r2SCAN+rVV10 predicts that KRh2P2 (I4/mmm) has a formation energy of -0.83 eV per atom.

HSE06+D3 predicts that CdInIO₆ (#150) has a cell volume per atom of 12.4 Å^3/atom.

r²SCAN predicts that Tl₂SnF₆ (#164) has a magnetic moment per atom of 0.00 μ_B/atom.

r²SCAN predicts that the ScBeAlC₂(101) surface (#10) has a surface energy γ of 1.87 J/m^2.

r2SCAN+rVV10 predicts that ThN₂H₂ (#11) has a calculated electronic band gap of 2.73 eV.

r²SCAN predicts that NaTi3P4 (R-3m) has a cell volume per atom of 17.2 Å^3/atom.

r2SCAN+rVV10 gives beta-MoB₂ a cell volume per atom of 9.1 Å^3/atom. Measurements on MoB2 (P6/mmm) find a volume of 8.14 Å³/atom (diffraction).

r²SCAN predicts that B2 ScRh has a crystal density of 7.42 g/cc, a decomposition energy ΔEd (compound minus competing phases) of -132 meV atom⁻¹, a cohesive energy per atom of 5.81 eV per atom and an electronic density of states at the Fermi level N(EF) of 0.27 per eV per atom.

r²SCAN predicts that LiY₃Br₂ (#164) has a magnetic moment per atom of 0.12 μ_B/atom.

r²SCAN predicts that K2Li4O3 (I4/mmm) has a crystal density of 2.48 g/cc and a cohesive energy per atom of 3.51 eV per atom.

r²SCAN gives the LiPN₂(110) surface (#122) a surface energy γ of 2.08 J/m^2.

r²SCAN gives CsGaCl₄ (#62) a formation energy of -1.79 eV per atom.

VASP (PBEsol with hybrid band edges) predicts that CuScO2, doped with 10^20.3 cm⁻³ Mg, grown at 1100 °C with anion share 0 and copper share 1 has a log₁₀(p/cm⁻³) of 19.27, a log10 of the solubility limit in cm⁻³ of 20.21 and a chemical potential excess over saturation of 0.0442 eV.

HSE06 predicts that CsPbBr₃ (#148) has a calculated smallest valence-to-conduction band separation at the same k-point of 4.53 eV.

a fit to the RPA's screening (on r2SCAN's bands) predicts that CaI₂ (#164) has an inverse screening length of 1.17 Å⁻¹.

VASP (PBEsol) gives Al₃Sc (AuCu3 prototype, scandium richness 0.3) a fractional area of exposed {100} planes of 30.0 %, a proportion of the predominant facets of 38.6 %, an average work function of 4.24 eV and an average surface stress of 1.66 N/m.